Computed values

* Sr15LaBi12Br4 [No. 229]: r²SCAN+rVV10 V/N 37.5 Å^3/atom
* Y3AlPo6 [No. 36]: r2SCAN V/N 35.5 Å^3/atom
* MnPtO4 [No. 18]: r²SCAN+U V/N 9.9 Å^3/atom
* Hf5TiN5 [No. 12]: r2SCAN V/N 12.2 Å^3/atom
* schafarzikite-type zinc antimonite: r2SCAN V/N 15.6 Å^3/atom; vs observed: volume = 15.28 Å³/atom (diffraction)
* SrZnO2 [Pnma]: r2SCAN V/N 13.8 Å^3/atom; vs observed: volume = 13.90 Å³/atom (diffraction)
* phosphorus oxynitride [No. 46]: r2SCAN V/N 13.2 Å^3/atom
* HgWAsPSe2 [No. 156]: r²SCAN+rVV10 V/N 22.5 Å^3/atom
* SnN2 [No. 187]: r2SCAN V/N 11.9 Å^3/atom
* ordered Ga0.25Al0.75N [No. 31]: r2SCAN V/N 10.7 Å^3/atom
* ScIr3B [No. 194]: r2SCAN V/N 14.4 Å^3/atom; vs observed: ScIr3B (Pm-3m): volume = 12.79 Å³/atom (diffraction)
* 15R-ZnS [R3m]: r²SCANh V/N 19.6 Å^3/atom; vs observed: volume = 19.85 Å³/atom (15-layer polytype, diffraction)